PBE predicts that CeRu2Si2 in I4/mmm, no. 139 (-3% uniaxial strain along [100]) has a calculated energy gap of 0.00 eV. Experimentally, unstrained CeRu2Si2 (tetragonal, I4/mmm) has a band gap of 0 eV (a metal, no gap). LDA predicts that Ti12In2TlSn in P-6m2 has an electronic DOS in a window of about ±0.4 eV centered on the Fermi energy of 1.220 states/eV per atom. PBE predicts that ZrPbH3 in Cmcm, no. 63 has an electronic DOS in a window of about ±0.2 eV centered on the Fermi energy of 0.203 states/eV per atom. rev-vdW-DF2 predicts that T-phase BiFeO3 (+4.5% biaxial strain in the (001) plane) has an out-of-plane strain ε⊥ for the (001) orientation of -7.262 %. r2SCAN predicts that Mn2Co4GaPb in R-3m, no. 166 has a total magnetic moment per atom of 1.23 μB per atom. PBE gives MgZnGeO4 in I212121 (+2.4% uniaxial strain along [010]) a cell parameter a of 6.733 angstrom, a unit-cell parameter b of 7.310 angstrom, a length of lattice vector c of 7.188 angstrom, a mass density of 4.249 g/cm^3, an avg. NN distance rNN of 1.842 angstrom and a d_min(Mg–first shell) of 1.983 angstrom. PBE gives BaLaFe2O6 in Fm-3m, no. 225 a total magnetic moment per atom of 0.67 μB per atom. r²SCAN+rVV10 predicts that Nb2WMoS8 in P-6m2 (+1% uniaxial strain along [11-20], other dimensions held) (remark: doubtful) has an electronic DOS in a window of about ±0.4 eV centered on the Fermi energy of 0.347 states/eV per atom. rev-vdW-DF2 predicts that GeSe in P63mc, no. 186 has a mass density of 4.408 g/cm^3, an avg. NN distance rNN of 2.613 angstrom, a cell parameter a of 4.754 angstrom, a length of lattice vector c of 5.836 angstrom and a minimum distance from Ge to any other atom of 2.613 angstrom. Experimentally, GeSe (Pnma) has a density of 5.6 g/cm³. PET-MAD-S 1.6 (machine-learned potential) predicts that Ta3SbO10 in Pmm2, no. 25 has a lowest zone-center optical phonon frequency (negative if imaginary) of -43.54 cm^-1. PBE predicts that Ta3NiSi4 in Pm, no. 6 (-4.5% biaxial strain in the (001) plane) (remark: doubtful: the average over energy may be far from the value at the Fermi level itself, and can even change the other way) has an electronic DOS in a window of about ±0.2 eV centered on the Fermi energy of 0.368 states/eV per atom. revPBE+D3(BJ) gives AlB3N4 in Imm2, no. 44 (at 1 GPa) a calculated lowest direct bandgap of 2.742 eV. PBEsol gives ordered AlP0.5As0.5 in P3m1, no. 156 (-1.5% biaxial strain in the (11-20) plane) a V/N of 21.2 Å3/atom. PBE predicts that Mg4Tb2Fe3Al5 in Ama2, no. 40 has a cell parameter a of 9.443 angstrom, a unit-cell parameter b of 8.112 angstrom and a length of lattice vector c of 13.41 angstrom. r2SCAN predicts that BAlNP in R3m has a V/N of 11.5 Å3/atom. PBE gives CsLuS2O8 in C2/m (+1.5% biaxial strain in the (100) plane, other dimensions held) an avg. NN distance rNN of 1.697 angstrom, a d_min(Cs–first shell) of 3.365 angstrom and a longest center-to-vertex distance in the Cs coordination polyhedron of 3.691 angstrom. PBE predicts that Cs3Bi7Se12 in Cm has a directionally averaged hole effective mass (harmonic mean) of 0.302 m0. LDA predicts that rock-salt ZrN in Fm-3m has an incompressibility of 286 GPa. In the lab, ZrN (Fm-3m) shows a bulk modulus of 248 GPa. MS2 gives HfIr2NiSi4 in Pm, no. 6 (+1.6% biaxial strain in the (010) plane, other dimensions held) an electronic DOS in a window of about ±0.2 eV centered on the Fermi energy of 0.514 states/eV per atom. LDA gives ZrMo2N3 in P6322, no. 182 (+2.4% biaxial strain in the (11-20) plane) a V/N of 10.6 Å3/atom. PBE gives CaSrTa2O6 in P4/mmm a calculated energy gap of 0.00 eV. PET-OMat-S (machine-learned potential) predicts that KInSe2 in I-42d (-2% biaxial strain in the (001) plane) has a V/N of 34.8 Å3/atom. In the lab, unstrained KInSe2 (C2/c) shows a volume of 31.17 Å³/atom (diffraction). r2SCAN predicts that a free-standing 2D crystal of ordered W0.5Mo0.5S2 has an EA of 4.19 eV. PBE+SOC gives Zr2GeSiO8 in P3, no. 143 (+0.75% uniaxial strain along [11-20]) a calculated energy gap of 4.89 eV.